Crystal; Symmetry; System; Theory; Theoretical band gap [eV]; lab value
HfZr3Al2C2; P3m1; -; DFT (LDA); 0.00; -
aluminum (Al); -; -1.5% biaxial strain in the (001) plane; DFT-PBE; 0.00; unstrained Al (Fm-3m): band gap = 0 eV (a metal, no gap)
rock-salt CaTe; Fm-3m; -1% biaxial strain in the (001) plane; HSE06@PBE; 2.26; unstrained CaTe (Fm-3m): optical gap = 4.1 eV
cubic boron nitride; -; -4.5% biaxial strain in the (001) plane; HSE06@PBE; 5.30; unstrained BN (cubic, F-43m): band gap = 6.17 eV (single crystal, indirect, derived from free exciton emission, cathodoluminescence)
layered alpha-lithium aluminum oxide; -; -4.5% uniaxial strain along [0001], other dimensions held; RPBE; 6.70; -
lanthanum aluminum germanide (LaAlGe); I41md; +3.6% biaxial strain in the (001) plane; revPBE+D3(BJ); 0.00; unstrained LaAlGe (body-centred tetragonal, LaPtSi type, I41md): band gap = 0 eV (metallic, no gap)
B2 YZn; Pm-3m; -1% biaxial strain in the (001) plane; AM05; 0.00; unstrained YZn (Pm-3m): band gap = 0 eV (a metal, no gap)
Na2ZnGe; F-43m; -; PBEsol+D3(BJ); 0.00; -
antifluorite Li2S; Fm-3m; -3% uniaxial strain along [111]; GW (G0W0@PBE); 4.97; -
zinc blende cadmium selenide; -; -; DFT-PBEsol; 0.47; band gap = 1.67 eV (zincblende)
SiGe; P-3m1; +2.4% uniaxial strain along [0001]; DFT-PBE; 0.15; Si0.5Ge0.5 (alloy, amorphous): optical gap = 1.43 eV (film, hydrogenated a-Si,Ge:H, about 50 at.% Ge, magnetron sputtered, Tauc plot)
In3NP2; P3m1; -; RPBE+D3(BJ); 0.00; -